Calculated properties

## Ca2NF [R-3m]
LDA results
volume: 14 Å³ per atom

## FeCoAl2 [Fm-3m]
PET-OMAD-S (machine-learned potential) results
volume: 11 Å³ per atom

## ordered Rb0.5K1.5In2PbSn [I4mm]
r²SCAN results
volume: 35 Å³ per atom

## rock salt InAs, +1% equibiaxial strain in (001)
r2SCAN+SOC results
volume: 23 Å³ per atom
expt.: unstrained InAs (F-43m): volume 27.79 Å³/atom (diffraction)

## Zn4SSeTe2 [I-42m]
PET-MAD-S 1.6 (machine-learned potential) results
volume: 25 Å³ per atom

## CsTiO6Cl [P312], -1.2% equibiaxial strain in (0001)
PBEsol results
volume: 15 Å³ per atom

## CoPt3O6 [Cmmm]
r2SCAN+rVV10 results
remark: not the ground state
volume: 11 Å³ per atom

## ordered Cs0.5Na0.5InBr2 [P2/m]
r2SCAN+SOC results
volume: 38 Å³ per atom

## Mg3InGe8 [R-3m]
HISS results
volume: 21 Å³ per atom

## TaSe2 [R-3m]
HSE06+D3(BJ) results
volume: 21 Å³ per atom
expt.: TaSe2 (P63/mmc): volume 21.75 Å³/atom (diffraction)

## BaCdB2O5 [C2]
r2SCAN+D3(BJ) results
volume: 14 Å³ per atom

## Ti5Mo [P4/mmm]
r2SCAN+SOC results
volume: 17 Å³ per atom

## Ge2S3 [R-3]
r2SCAN+rVV10 results
volume: 21 Å³ per atom

## In4NAs2Bi [P3m1]
PBEsol results
volume: 27 Å³ per atom

## Hf3CN2 [P-3m1]
LDA results
volume: 11 Å³ per atom

## ordered PbGeS0.5Te1.5 [R3m]
PBEsol results
volume: 28 Å³ per atom